Computed values

LaSb in P4/mmm, tetragonal, in the unit cell of PuSb
functional: PET-OMat-S (machine-learned potential)
remark: without LO-TO splitting
highest phonon wavenumber at q = 0 (without LO–TO splitting): 182 cm⁻¹

WTlCl6 in F-43m, cubic
functional: PET-MAD-S 1.6 (machine-learned potential)
remark: without LO-TO splitting
highest phonon wavenumber at q = 0 (without LO–TO splitting): 377 cm⁻¹

Sc2SSe2 in Immm, orthorhombic
functional: PET-OMat-S (machine-learned potential)
remark: without LO-TO splitting
highest phonon wavenumber at q = 0 (without LO–TO splitting): 285 cm⁻¹

CsSrBi in P4/nmm, tetragonal
functional: LDA
remark: without LO-TO splitting
highest phonon wavenumber at q = 0 (without LO–TO splitting): 132 cm⁻¹

AgInSe2 in P3m1, trigonal
functional: LDA
remark: without LO-TO splitting
highest phonon wavenumber at q = 0 (without LO–TO splitting): 220 cm⁻¹
lab value: AgInSe2 (I-42d): highest zone-centre phonon 219 cm⁻¹ (single crystal, polarised far-infrared reflectivity at room temperature)

Li3AsSe4 in P-43m, cubic
functional: PBEsol
remark: without LO-TO splitting
highest phonon wavenumber at q = 0 (without LO–TO splitting): 372 cm⁻¹

CO2 in P4_2/mnm, tetragonal, under 2 GPa
functional: r2SCAN+D3(BJ)
remark: without LO-TO splitting
highest phonon wavenumber at q = 0 (without LO–TO splitting): 2375 cm⁻¹
lab value: CO2 (alpha-CO2 (cubic), Pa-3): highest zone-centre phonon 2344 cm⁻¹ (film, 65 K, infrared transmission spectroscopy)

Au3Cu7 in C2/m, monoclinic
functional: PET-MAD-S 1.6 (machine-learned potential)
remark: without LO-TO splitting
highest phonon wavenumber at q = 0 (without LO–TO splitting): 208 cm⁻¹

SrGaSiH in P3m1, trigonal, +2.4% (10-10) biaxial strain
functional: PBE0
remark: without LO-TO splitting
highest phonon wavenumber at q = 0 (without LO–TO splitting): 1126 cm⁻¹

ordered Cs0.5K1.5S in P-4m2, tetragonal
functional: PBEsol
remark: without LO-TO splitting
highest phonon wavenumber at q = 0 (without LO–TO splitting): 183 cm⁻¹

W2Ru5Co in Amm2
functional: PET-OMat-S (machine-learned potential)
remark: without LO-TO splitting
highest phonon wavenumber at q = 0 (without LO–TO splitting): 253 cm⁻¹

PbHfSiO5 in C2/c, monoclinic
functional: MACE-MPA-0 (machine-learned potential)
remark: without LO-TO splitting
highest phonon wavenumber at q = 0 (without LO–TO splitting): 902 cm⁻¹

V2MoSi in Ama2, orthorhombic
functional: SevenNet-0 (machine-learned potential)
remark: without LO-TO splitting
highest phonon wavenumber at q = 0 (without LO–TO splitting): 287 cm⁻¹

MgCu2GeSe4 in I-4
functional: PET-OMAD-S (machine-learned potential)
remark: without LO-TO splitting
highest phonon wavenumber at q = 0 (without LO–TO splitting): 289 cm⁻¹

Al3MoRu2 in P4/mmm, tetragonal
functional: GAM
remark: without LO-TO splitting
highest phonon wavenumber at q = 0 (without LO–TO splitting): 373 cm⁻¹

ordered LuSe0.8S0.2 in I4/mmm, tetragonal
functional: PET-OMAD-S (machine-learned potential)
remark: without LO-TO splitting
highest phonon wavenumber at q = 0 (without LO–TO splitting): 358 cm⁻¹

BaCuPSe4 in I-4
functional: SevenNet-l3i5 (machine-learned potential)
remark: without LO-TO splitting
highest phonon wavenumber at q = 0 (without LO–TO splitting): 373 cm⁻¹

HfSn2SSe5 in P3m1, trigonal
functional: PET-OMat-S+D3(BJ) (machine-learned potential)
remark: without LO-TO splitting
highest phonon wavenumber at q = 0 (without LO–TO splitting): 284 cm⁻¹

Pb3H4Br2 in P-3m1, trigonal
functional: SevenNet-l3i5 (machine-learned potential)
remark: without LO-TO splitting
highest phonon wavenumber at q = 0 (without LO–TO splitting): 884 cm⁻¹

Mo4ZrN4 in I4/m, tetragonal
functional: PET-OMat-S (machine-learned potential)
remark: without LO-TO splitting
highest phonon wavenumber at q = 0 (without LO–TO splitting): 573 cm⁻¹

CaPt4In2Sn in R-3m, rhombohedral
functional: PBEsol
remark: without LO-TO splitting
highest phonon wavenumber at q = 0 (without LO–TO splitting): 228 cm⁻¹

Hf3Ru3GeSi2 in P-62m
functional: SevenNet-0 (machine-learned potential)
remark: without LO-TO splitting
highest phonon wavenumber at q = 0 (without LO–TO splitting): 332 cm⁻¹

Pb2Y2ZnW2O12 in R-3, rhombohedral
functional: MACE-MPA-0+D3(BJ) (machine-learned potential)
remark: without LO-TO splitting
highest phonon wavenumber at q = 0 (without LO–TO splitting): 794 cm⁻¹

Ir3Mg4 in R-3m
functional: HSE06
remark: doubtful: it relaxed to a cell whose proportions differ from the given one's by over 8%; without LO-TO splitting
highest phonon wavenumber at q = 0 (without LO–TO splitting): 332 cm⁻¹